Simulation summary

NaRhS2 [R-3m] by HSE06 => theoretical band gap 1.6 eV
CaRuCdH6 [Cm] by LDA => theoretical band gap 2.6 eV
Ti3TaC [Pm-3m] by MS2 => theoretical band gap 0.0 eV
TiIrGe [P-6m2] by v2-sregTM => theoretical band gap 0.0 eV [lab value: TiIrGe (Pnma): band gap 0 eV (a metal, no gap)]
OsRuP4 [P2/m] by HSE06 => theoretical band gap 1.2 eV
Ga2AlN2P [P3m1], under biaxial strain of +1% in the (11-20) plane by HSE06 => theoretical band gap 0.0 eV
CuAgZnGeS4 [I-4] by PBEsol => theoretical band gap 0.3 eV
PbZnSSe [P3m1] by LDA => theoretical band gap 1.1 eV
Sr2MnZnO2Te2 [Cm] by r2SCAN => theoretical band gap 1.9 eV
WRu [P-1] by HSE06 => theoretical band gap 0.0 eV [lab value: WRu (phase not stated): band gap 0 eV (a metal, no gap)]
platinum monosulfide [P42/mmc] by B1WC => theoretical band gap 1.6 eV [lab value: optical gap 1.4 eV (at an unstated temperature, by diffuse reflectance)]
Al7P2As3Sb2 [R3m], under biaxial strain of -1.5% in the (10-10) plane by TASK => theoretical band gap 0.9 eV
MgZr3N [Pmmm], under biaxial strain of -3.6% in the (100) plane by r2SCAN+SOC => theoretical band gap 0.0 eV
MoSTe [R3m], under biaxial strain of +2% in the (0001) plane by rev-vdW-DF2 => theoretical band gap 0.3 eV
SnPdTe3S [Cm] by HSE06+D3(BJ) (remark: doubtful) => theoretical band gap 0.0 eV
Rb2LaBiTe2S2 [P2/m] by r2SCAN => theoretical band gap 2.3 eV
CsRbCa2Sb2 [P4mm] by v2-sregTM => theoretical band gap 1.7 eV
CrIr3 [Pm-3m], under biaxial strain of -1.5% in the (110) plane by PBEsol+DMFT => theoretical band gap 0.0 eV
GaVO4 [P2/c] by DD-r2SCANH+SOC => theoretical band gap 3.1 eV
Mg2ZnAs2 [P3m1] by HSE06 => theoretical band gap 1.2 eV
Sr3AlPO3 [P63/mmc] by optB86b-vdW => theoretical band gap 0.8 eV
Ir2PbGe [P-6m2] by WC => theoretical band gap 0.0 eV
Be3CdZn2Te6 [P3m1] by GW (G0W0@HSE06) => theoretical band gap 2.4 eV
RbCdInBr6 [P312] by PBEsol0+SOC => theoretical band gap 4.3 eV